r2SCAN meta-GGA predicts that the tungsten trioxide(101) surface (space group I-42d, tetragonal) has a γ_surf of 0.65 J/m2.

r2SCAN meta-GGA predicts that GdHf16VC9N36 (space group Cm, monoclinic) has a formation energy of -1.23 eV/atom.

r2SCAN meta-GGA gives Rb2Cs (space group Fd-3m, cubic) a V/N of 107.4 Å³/atom.

r2SCAN meta-GGA predicts that the CaCu5-type Ni5Th(11-22) surface has a vacuum work function of 3.91 eV.

r2SCAN meta-GGA gives V4SrNa2O12 (space group P4/nbm, tetragonal) a formation energy of -2.67 eV/atom.

r2SCAN meta-GGA predicts that a neutral calcium vacancy defect in Au2CaNaAs2 (space group P-3m1, trigonal) has a change in net magnetic moment per vacancy of 0.00 Bohr magnetons.

r2SCAN meta-GGA predicts that the SnRuLaH(010) surface (space group Pnma, orthorhombic) (remark: on (010), next to La, Ru and Sn) has a r2SCAN dissociative adsorption energy of N2 (adjacent fragments) of -0.94 eV.

r2SCAN meta-GGA gives Mg9W12(OH)2S24Br16 (space group P3) a V/N of 21.7 Å³/atom.

r2SCAN+rVV10 gives the AgK2(10-13) surface (space group P63/mmc, hexagonal) a γ_surf of 0.00 J/m2.

HSE06 hybrid DFT predicts that Cu2SrO2 (space group C2/m, monoclinic) has a theoretical direct gap E_g^dir of 2.65 eV and a theoretical band gap with SOC of 2.26 eV. Experiment gives Cu2SrO2 (I41/amd) a band gap of 3.3 eV. Experiment gives Cu2SrO2 (phase not stated) a band gap of 3.3 eV (approximate, p-type).

rev-vdW-DF2 gives Sr3Ba6Na4Rb2Te12 (space group P-3m1, trigonal) a formation energy of -1.51 eV/atom.

r2SCAN meta-GGA gives Mo3Sc2N6 (space group P63/mcm, hexagonal) a volumetric mass density of 6.48 g/cm³ and a cohesive energy of 6.18 eV/atom.